Calculated properties

We ran SCAN+rVV10 on Ta2SnO6 (C2/c) and found that its calculated VBM–CBM gap is 2.51 eV.
We ran HSE06 hybrid DFT on monoclinic Cu$_{5}$Ag$_{3}$ (P2/m, no. 10) (+3% (001) biaxial strain, out-of-plane dimension fixed) and found that its calculated VBM–CBM gap is 0.00 eV.
We ran HSE06 hybrid DFT on rhombohedral AlB$_{4}$NP$_{4}$ (R3m, no. 160) (at 20 GPa) and found that its calculated VBM–CBM gap is 0.00 eV.
We ran DSH on trigonal Bi$_{2}$UO$_{6}$ (P$\bar{3}$m1, no. 164) (+1.5% equibiaxial strain in (0001)) and found that its calculated VBM–CBM gap is 3.35 eV.
When rhombohedral Zn$_{5}$Mg$_{2}$S$_{7}$ (R3m, no. 160) is calculated with HISS, the calculated VBM–CBM gap is 4.05 eV.
We ran HSE06 hybrid DFT on LiCd2GaSe3S (P1) and found that its calculated VBM–CBM gap is 1.98 eV.
We ran HSEsol on orthorhombic Al$_{2}$OTe$_{2}$ (Imm2, no. 44) and found that its calculated VBM–CBM gap is 3.19 eV.
We ran r2SCAN meta-GGA on monoclinic BaAs$_{3}$ (C2/m, no. 12) (ε_[001] = +2%, uniaxial) and found that its calculated VBM–CBM gap is 0.00 eV.
We ran AM05 on orthorhombic Ir$_{4}$Nb$_{3}$Ge$_{4}$ (Immm, no. 71) and found that its calculated VBM–CBM gap is 0.00 eV.
When Ga7N3As4 (R3m) is calculated with TM, the calculated VBM–CBM gap is 0.00 eV.
In the lab, unstrained P (orthorhombic black phosphorus, Cmce) shows a band gap of 0.28 eV (powder, diffuse reflectance infrared spectroscopy). We ran N12 on A7 phosphorus (R$\bar{3}$m, no. 166) (ε_[1$\bar{1}$00] = -1%, uniaxial) and found that its calculated VBM–CBM gap is 0.00 eV.
When trigonal Sn$_{3}$Hf$_{2}$Te$_{10}$ (P$\bar{3}$m1, no. 164) (+1% equibiaxial strain in (0001)) is calculated with HSE06+D3(BJ), the calculated VBM–CBM gap is 0.00 eV.